TiB (space group Pnma, no. 62), [001]–[010] shear strain: +2.25%
functional: DFT-PBEsol
calculated band-gap energy: 0.00 eV
expt.: unstrained TiB (Pnma): band gap = 0 eV (a metal, no gap)

rutile-type SiO<sub>2</sub>
functional: DFT-r2SCAN
remark: doubtful: it includes the strain energy of another functional's geometry
energy relative to anatase: -72.71 meV/atom

Ga2S3 (space group Imm2), at 4 GPa
functional: WC
volume: 19.6 Å^3/atom
expt.: Ga2S3 (Cc) at ambient pressure: volume = 21.34 Å³/atom (294 K, diffraction)

ZnCd<sub>2</sub>S<sub>2</sub>Se (space group P3m1, no. 156)
functional: DFT-PBE
volume: 25.1 Å^3/atom

FeNi<sub>3</sub> (space group C2/m, no. 12), +1% (001) biaxial strain
functional: EAM (force field)
ΔE vs. the undeformed cell: 1.410 meV/atom
mean in-plane stress σ<sub>∥</sub> (positive = tensile): 1.996 GPa

Cd<sub>2</sub>Sb<sub>2</sub>O<sub>5</sub> (space group P-3m1, no. 164)
functional: r²SCAN+rVV10
remark: doubtful
near-Fermi-level density of states (DOS, window half-width ≈ 0.2 eV): 0.049 states/eV per atom

beta-Li<sub>2</sub>SO<sub>4</sub> (space group P2<sub>1</sub>/c, no. 14), under uniaxial strain of -0.75% in the [010] direction
functional: r²SCAN+D3(BJ)
volume: 11.4 Å^3/atom
expt.: unstrained Li2SO4 (P21/c): volume = 11.70 Å³/atom (diffraction)

LaTe3 (space group Cmcm), +2% uniaxial strain along [010]
functional: PBE+D3(BJ)
maximum first-shell bond length around tellurium: 3.408 Å
average Poisson strain: -0.165 %

NiFe<sub>3</sub>N (space group Pm-3m, no. 221)
functional: revTPSS
density of states at the Fermi energy: 0.792 states/eV per atom
spin polarization near E<sub>F</sub>: -64.49 %
highest spin moment of any atom: 2.407 μB

B1 NaBr
functional: DFT-PBE
mean electronic dielectric constant ε<sub>∞</sub>: 2.844
mean long-wavelength refractive index: 1.686
signed birefringence (n<sub>ε</sub> − n<sub>ω</sub>): 0.000
expt.: electronic permittivity = 2.6 (NaCl structure, 290 K), refractive index = 1.615 (n_infinity, electronic long-wavelength limit)

Rb2Na2Se3S3 (space group Cm)
functional: PET-MAD-S 1.6 (machine-learned potential)
formation energy: -0.85 eV atom⁻¹

Ti<sub>3</sub>SrBa<sub>2</sub>O<sub>9</sub> (space group Cmmm, no. 65), +1% (001) biaxial strain
functional: DFT-PBEsol
remark: doubtful
directionally averaged hole effective mass (harmonic mean): 1.160 m_0

TiCrLiO<sub>4</sub> (space group Imma, no. 74), +2.4% biaxial (010) strain at constant perpendicular cell length
functional: DFT-PBEsol
net spin moment: 0.00 μ_B/atom

RuCa<sub>2</sub>O<sub>4</sub> (space group Cmce, no. 64)
functional: PET-OMat-S (machine-learned potential)
volume: 12.7 Å^3/atom
expt.: RuCa2O4 (Pbca): volume = 12.69 Å³/atom (diffraction)

hexagonal ordered InGa0.5Al0.5O3 (space group P-6m2)
functional: PBE+D3
remark: doubtful: it includes the strain energy of another functional's geometry
formation energy: -2.01 eV atom⁻¹

4H-ZnS
functional: HSE06@PBE
calculated band-gap energy: 3.60 eV
expt.: band gap = 3.85 eV (4H)